Formula & Space group & System & Functional & Calculated electronic band gap [eV] & lab value \\
\hline
AgNCS & P2_1/m & - & HSE06+D3(BJ) & 3.09 & AgNCS (C2/c): band gap = 3.4 eV (powder, nanostructure, diffuse reflectance) \\
Ca2Ta2O7 & P-1 & on the lattice of Ca2V2O7 & PBEsol+U & 4.09 & - \\
RaCaSe2 (radium calcium selenide) & R-3m & on the lattice of RaPbSe2 & rSCAN & 2.42 & - \\
AgAuTe2 (silver gold telluride) & P3m1 & - & OFR2 & 0.00 & - \\
OsGa & Pm-3m & - & DFT (PBEsol) & 0.00 & - \\
BeMg2ZnS4 (beryllium magnesium zinc sulfide) & P-42m & - & DFT (PBEsol) & 3.08 & - \\
delafossite AgInO2 & R-3m & +0.8% biaxial strain in the (11-20) plane & r2SCAN meta-GGA & 0.65 & unstrained AgInO2 (3-layer polytype, R-3m): band gap = 2.1 eV (powder, diffuse reflectance) \\
Sr4BaS5 & I4/mmm & - & GW (G₀W₀@PBEsol) & 3.73 & - \\